{"formula": "MoCa6O8", "sg": "Fm-3m", "xc": "r²SCAN+U+rVV10", "cell volume per atom [Å3/atom]": 14.0}
{"formula": "ScGeSe3", "sg": "R-3", "xc": "r²SCAN+rVV10", "cell volume per atom [Å3/atom]": 24.8}
{"formula": "Ag5Ba", "sg": "P6/mmm", "expt.": "volume = 22.42 Å³/atom (diffraction)", "xc": "GGA-PBEsol", "cell volume per atom [Å3/atom]": 21.7}
{"formula": "HgAg12S6", "sg": "R-3", "xc": "HSE06", "computed bandgap energy [eV]": 1.15}
{"formula": "Cs2Ag2ZrTe4", "sg": "C222", "case": "gap: HSE06, wavelength: 589, thickness: 500", "xc": "r²SCAN with independent particles and HSE06's gap, where absorption reaches 1 per μm", "remark": "by direct transitions alone, 0.63 eV above the indirect gap", "threshold energy hν for an absorption coefficient of 1 per micron [eV]": 2.48}
{"formula": "Ti8C3N2(01-15)", "sg": "R-3m", "xc": "r²SCAN", "surface formation energy [J m⁻²]": 2.48}
{"formula": "ZnNa2Ge3", "sg": "Cm", "xc": "r²SCAN+rVV10", "mass density [g cm⁻³]": 4.60, "energy relative to the most stable decomposition products [meV/atom]": 26, "cohesive energy [eV per atom]": 2.82, "total density of states (TDOS) at E_F [per eV per atom]": 0.16}
{"formula": "Ga4SnO8", "sg": "C2/m", "xc": "G0W0 with spin-orbit coupling", "computed bandgap energy [eV]": 4.80}